Simulation summary

Within EAM (force field), monoclinic Ti3Cu8 [C2/m] is found to have a volume of 14 Å^3/atom.
tetragonal ordered Zn0.4Hg0.6Te [I-4m2] was studied in PET-OMat-S+D3(BJ) (machine-learned potential), where its volume equals 32 Å^3/atom.
Within rVV10, monoclinic C4H3N3 [Pc] is found to have a volume of 10 Å^3/atom. When it is measured, the volume is 10.74 Å³/atom (158 K, diffraction).
Within PET-OMat-S (machine-learned potential), rhombohedral Ag3KRb2Sb2 [R-3m] (biaxially strained by +1% in the (10-10) plane) is found to have a volume of 35 Å^3/atom.
cubic MoNbBa2O6 [Fm-3m] was studied in DFT-PBEsol (remark: not the ground state), where its volume equals 13 Å^3/atom.
Within DFT (LDA), cubic plutonium monosilicide (PuSi) [Fm-3m] (remark: not the ground state) is found to have a volume of 22 Å^3/atom. In experiments on PuSi (Pnma), the volume is 21.85 Å³/atom (diffraction).
Within DFT (LDA), BaSrCo4P8 [P4/mmm] (+1% biaxial strain in the (001) plane) is found to have a volume of 16 Å^3/atom.
Within MACE-MPA-0 (machine-learned potential), BeCuGaSe3 [Cc] is found to have a volume of 21 Å^3/atom.
Within MACE-MPA-0+D3(BJ) (machine-learned potential), monoclinic SnTi2Ca2O8 [C2/m] (uniaxially strained by -1.5% along [001]) is found to have a volume of 13 Å^3/atom.
Ag2Cr2SnS6 [C2] was studied in DFT-PBEsol, where its volume equals 22 Å^3/atom.
Within r²SCAN+rVV10, orthorhombic Al2Te5 [Cmc2_1] is found to have a volume of 33 Å^3/atom.
triclinic C10H4N2S2 [P-1] (pressure: 4 GPa) was studied in rVV10, where its volume equals 11 Å^3/atom. Experimentally, C10H4N2S2 (P-1) at ambient pressure has a volume of 12.78 Å³/atom (173 K, diffraction).
tetragonal Al3Co4Ti [I4/mmm] (pressure: 3 GPa) was studied in PET-OMat-S (machine-learned potential), where its volume equals 12 Å^3/atom.
Within PET-MAD-S 1.6+D3(BJ) (machine-learned potential), rhombohedral BiAt3 [R-3] is found to have a volume of 44 Å^3/atom.
Au5Zn3 [P4/mmm] was studied in HISS, where its volume equals 16 Å^3/atom.
scheelite calcium tungsten oxide (uniaxially strained by -1.5% along [001]) was studied in MACE-MPA-0 (machine-learned potential), where its volume equals 14 Å^3/atom. In the lab, unstrained CaWO4 (I41/a) shows a volume of 13.03 Å³/atom (diffraction).
trigonal Hg5MgTe6 [P3m1] (uniaxially strained by +1.5% along [11-20]) was studied in DFT-PBEsol, where its volume equals 35 Å^3/atom.
hexagonal IrMn2N [P-6m2] was studied in DFT-r2SCAN, where its volume equals 10 Å^3/atom.
Within DFT-r2SCAN, tetragonal lead zinc tungstate (Pb2ZnWO6) [I4/m] (pressure: 3 GPa) is found to have a volume of 13 Å^3/atom.
Within TM, tetragonal Al6CrTa [P4/mmm] is found to have a volume of 15 Å^3/atom.
rhombohedral YCaB2O6 [R-3] was studied in BLYP, where its volume equals 13 Å^3/atom.
Within PET-OMAD-S (machine-learned potential), hexagonal Co3Si [P6_3/mmc] is found to have a volume of 10 Å^3/atom.
cubic LiRu2Mn [Fm-3m] was studied in MS-B86bl (remark: not the ground state; doubtful), where its volume equals 12 Å^3/atom.
monoclinic Ag3CuZn [Cm] was studied in PET-MAD-S 1.6 (machine-learned potential), where its volume equals 15 Å^3/atom.